## AlBSb<sub>2</sub> (R3m), (11-20) slab, 4.0 Å thick layer
WC results
calculated min. direct gap: 1.105 eV

## InGaZnO4 (R3m), (11-20) surface, 8.2 Å film
HSE06+D3(BJ) results
calculated min. direct gap: 3.193 eV
experiment: bulk InGaZnO4 (R-3m): band gap 3.27 eV (powder, optical gap)

## indium gallium selenide InGaSe<sub>2</sub> (P3m1), two-dimensional (2D) nanosheet, 1L nanosheet
rev-vdW-DF2 results
calculated min. direct gap: 1.523 eV

## NaCaLaI6 (P312), (11-20) surface, 7.9 Å film
PBE results
calculated min. direct gap: 2.481 eV

## SrCaTi2O6 (I-42m), (100) surface, 10.9 Å film
HSE06 results
calculated min. direct gap: 4.098 eV

## cubic cadmium telluride, (1 1 0) slab, 11.7 Å thick layer
PBE+D3(BJ) results
calculated min. direct gap: 1.258 eV
experiment: bulk CdTe (zinc blende, F-43m): band gap 1.5 eV

## rucklidgeite (Bi<sub>2</sub>PbTe<sub>4</sub>) (R-3m), two-dimensional (2D) nanosheet, 1L nanosheet
WC results
calculated min. direct gap: 1.227 eV

## Al<sub>2</sub>PAs (Cm), (0 1 0) slab, 11.9 Å thick layer
GLLB-SC results
calculated min. direct gap: 2.633 eV

## YCuOS (R3m), (11-20) slab, 5.7 Å thick layer
PBEsol results
calculated min. direct gap: 1.641 eV

## scandium gallium zinc oxide ScGaZnO<sub>4</sub> (R3m), (11-20) slab, 6.5 Å thick layer
r2SCAN results
calculated min. direct gap: 3.327 eV

## In2BP2As (I-4m2), (100) surface, 3.8 Å film
r2SCAN results
calculated min. direct gap: 0.472 eV

## TlInP2 (R3m), (11-20) surface, 10.7 Å film
r2SCAN0 results
calculated min. direct gap: 1.804 eV

## CdZnSSe (P3m1)
PBEsol+D3(BJ) results
calculated min. direct gap: 0.955 eV
experiment: Cd0.5Zn0.5S0.5Se0.5 (wurtzite, P63mc): band gap 2.43 eV (film, 300 K, optical transmission)

## α-cristobalite silicon dioxide, (0 0 1) slab, 8.8 Å thick layer
HSE06 results
calculated min. direct gap: 5.421 eV
experiment: bulk SiO2 (P42/mnm): optical gap 8.75 eV (single crystal, 290 K, optical absorption threshold)

## WSSe (P-3m1), two-dimensional (2D) nanosheet, 5-layer stack
WC results
calculated min. direct gap: 1.718 eV
experiment: WSSe (alloy, P63/mmc): optical gap 1.77 eV (1 layer, micro-photoluminescence peak)

## thallium lead iodide (Cmcm)
HSE03 results
calculated min. direct gap: 2.673 eV
experiment: band gap 2.17 eV (single crystal, UV-vis-IR absorption spectroscopy)